Na<sub>8</sub>As<sub>2</sub>Te (Immm, no. 71) was studied in diffusion Monte Carlo on cohesion (with LDA's fixed nodes), where its cohesive energy by diffusion Monte Carlo equals 2.23 eV per atom. Sb2O5 (C2/c) was studied in diffusion Monte Carlo on cohesion (with LDA's fixed nodes), where its cohesive energy by diffusion Monte Carlo equals 4.26 eV per atom. In the lab, Sb2O5 (C2/c) shows a cohesive energy of 4.2 eV per atom. Ca2SiS4 (Pnma) was studied in diffusion Monte Carlo on cohesion (with LDA's fixed nodes), where its cohesive energy by diffusion Monte Carlo equals 4.74 eV per atom. Within diffusion Monte Carlo on cohesion (with LDA's fixed nodes), AlAsO<sub>3</sub> (R-3, no. 148) is found to have a cohesive energy by diffusion Monte Carlo of 5.30 eV per atom. Within diffusion Monte Carlo on cohesion (with LDA's fixed nodes), Sr<sub>6</sub>ZrO<sub>8</sub> (Fm-3m, no. 225) is found to have a cohesive energy by diffusion Monte Carlo of 5.70 eV per atom. BN (F-43m, no. 216) was studied in diffusion Monte Carlo on cohesion (with LDA's fixed nodes), where its cohesive energy by diffusion Monte Carlo equals 6.84 eV per atom. In the lab, it shows a cohesive energy of 6.76 eV per atom (with the zero-point energy taken out). TeSe<sub>5</sub> (C2, no. 5) was studied in diffusion Monte Carlo on cohesion (with LDA's fixed nodes), where its cohesive energy by diffusion Monte Carlo equals 2.436 eV per atom. Mg2SeS (R-3m) was studied in diffusion Monte Carlo on cohesion (with LDA's fixed nodes), where its cohesive energy by diffusion Monte Carlo equals 3.71 eV per atom.